{"formula": "ordered Mo0.5W0.5Te2", "sg": "P-6m2, #187", "case": "1/1 superlattice", "xc": "r2SCAN+rVV10", "average volume per atom [Å³ per atom]": 25.7}
{"formula": "Pt5Au4", "sg": "I4/mmm, #139", "xc": "r2SCAN", "average volume per atom [Å³ per atom]": 16.2}
{"formula": "ordered ZnS0.25Te0.75", "sg": "I-42m, #121", "xc": "r2SCAN", "average volume per atom [Å³ per atom]": 26.1}
{"formula": "ordered Sr1.5Ca0.5Mg", "sg": "P4/mmm, #123", "xc": "r2SCAN", "average volume per atom [Å³ per atom]": 41.3}
{"formula": "Ti4NiCu", "sg": "P4/mmm", "xc": "r2SCAN", "average volume per atom [Å³ per atom]": 14.8}
{"formula": "Lu2InSn3O6", "sg": "C2/m", "xc": "HSEsol+SOC", "average volume per atom [Å³ per atom]": 15.9}
{"formula": "Zn3PtSn8", "sg": "Pm-3m, #221", "xc": "PBEsol", "average volume per atom [Å³ per atom]": 23.8}
{"formula": "2H delafossite AuAlO2", "xc": "MS0", "average volume per atom [Å³ per atom]": 11.0}
{"formula": "W2Cr3Si", "sg": "Amm2, #38", "xc": "r2SCAN+rVV10", "average volume per atom [Å³ per atom]": 12.9}
{"formula": "CuIn", "sg": "P6_3/mmc, #194", "xc": "r2SCAN", "average volume per atom [Å³ per atom]": 18.6}
{"formula": "Ni2AuIn", "sg": "P4/mmm", "xc": "AM05", "average volume per atom [Å³ per atom]": 14.1}
{"formula": "A15 V3Ga", "sg": "Pm-3n, #223", "xc": "PET-MAD-S 1.6 (machine-learned potential)", "average volume per atom [Å³ per atom]": 13.5}
{"formula": "CsRbSn2O3", "sg": "R-3m", "case": "at 6 GPa", "xc": "PBEsol", "average volume per atom [Å³ per atom]": 20.7}
{"formula": "PbP2O6", "sg": "C2/m, #12", "xc": "LDA+U", "average volume per atom [Å³ per atom]": 14.1, "experiment": "PbP2O6 (P21/c): volume 13.91 Å³/atom (diffraction)"}
{"formula": "Fe2GaB2", "sg": "Cmmm, #65", "xc": "PBEsol", "average volume per atom [Å³ per atom]": 9.0}
{"formula": "ordered In0.5Ga0.5As", "sg": "Cm, #8", "xc": "r2SCAN", "average volume per atom [Å³ per atom]": 25.5}